Compound  Space group  Case  Theory  Remark  Result  measured
hexagonal Ca6Ga2As2Se5  No. 194  -  r2SCAN  -  electronic permittivity by r2SCAN 7.04  -
Hg2Mo3IBr7  P-1  -  r2SCAN+rVV10  -  volume 30 Å³ per atom  -
orthorhombic Mn5Ga2N  No. 65  -  r2SCAN  -  energy above competing phases 29 meV/atom; states at Fermi level 0.35 per eV per atom  -
CaGd3Tb4N8  I4/mmm  (001) surface  r2SCAN  -  surface energy 1.0 J/m²  -
Ba3Y2O6  R-3c  -  r2SCAN  -  shear modulus 41 GPa; Young's modulus 105 GPa  -
Ga15Si2N15  R3m  -  r2SCAN  -  density 5.76 g/cm³; energy above competing phases 160 meV/atom; cohesive energy 4.40 eV/atom  -
C54 RuAl2  -  -  HSE06  -  calculated band gap 0.6 eV  band gap = 0.3 eV (polycrystal, 95% dense, Arrhenius fit of resistivity above 500 K)
monoclinic NaCuP2O6  No. 15  -  r2SCAN  -  shear modulus 29 GPa; Young's modulus 73 GPa  -
monoclinic Bi2Mg23Hg8Te31  No. 6  -  HSEsol  -  net magnetic moment 0.0 μB per atom  -
rhombohedral La6YBiO12 (21-34) surface  No. 148  -  r2SCAN+rVV10  about 0.7 eV less on a face of like energy  semilocal ionisation energy 3.88 eV; semilocal electron affinity 0.58 eV  -
orthorhombic Hf4SiC2  No. 63  He interstitial  r2SCAN  -  change of the cell's net moment with one He atom added 0.00 μB  -
HoScReOs3  R3m  -  r2SCAN  -  shear modulus 48 GPa; Young's modulus 134 GPa  -